LDA gives ordered LiCl0.5Br0.5 [R-3m] an incompressibility of 37 GPa. PBE+D3(BJ) gives Al1 Li1 S2 [R3m] an incompressibility of 48 GPa. CHGNet 0.3.0 (machine-learned potential) gives fcc Ir [Fm-3m] an incompressibility of 351 GPa. In the lab, it shows a bulk modulus of 364 GPa. PET-MAD-S 1.6 (machine-learned potential) gives Mo2 N3 W1 [Cm] an incompressibility of 312 GPa. PET-OMat-S+D3(BJ) (machine-learned potential) gives CdI2-type MgBr2 [P-3m1] an incompressibility of 26 GPa. GGA-PBE gives cubic perovskite SrHfO3 an incompressibility of 163 GPa. r2SCAN+rVV10 gives alpha-SnSe [Pnma] an incompressibility of 30 GPa. When SnSe (Pnma) is measured, the bulk modulus is 31.1 GPa (alpha-SnSe, GeS type, orthorhombic Pnma, synchrotron powder XRD in DAC). PET-OMat-S (machine-learned potential) gives ordered In0.2Ga0.8P0.4Sb0.6 [R3m] an incompressibility of 51 GPa. PET-OMat-S (machine-learned potential) gives Ag1 Ge1 Hf1 [I4/mmm] an incompressibility of 114 GPa. PET-OMAD-S (machine-learned potential) gives C7 Mo2 W5 [Cm] an incompressibility of 355 GPa. LDA gives B1 N2 Sc1 [P4/mmm] an incompressibility of 229 GPa. PET-OMat-S (machine-learned potential) gives fluorite-type CoSi2 [Fm-3m] an incompressibility of 178 GPa. Measurements on CoSi2 (Fm-3m) find a bulk modulus of 158 GPa (298 K, 660 A film on Si(100), from fitted C11 and C12, Brillouin scattering). PET-OMat-S (machine-learned potential) predicts that Al2 In1 N6 Y3 [P31m] has an incompressibility of 122 GPa. GGA-PBEsol predicts that Ce3 O8 Zr1 [P4/mmm] has an incompressibility of 206 GPa. GGA-PBEsol predicts that ordered Sc0.5Al0.5N [R-3m] has an incompressibility of 233 GPa. GGA-PBEsol predicts that rock-salt ZnO [Fm-3m] has an incompressibility of 187 GPa. As measured, it has a bulk modulus of 191 GPa (powder, 300 K, X-ray P-V-T Birch-Murnaghan fit).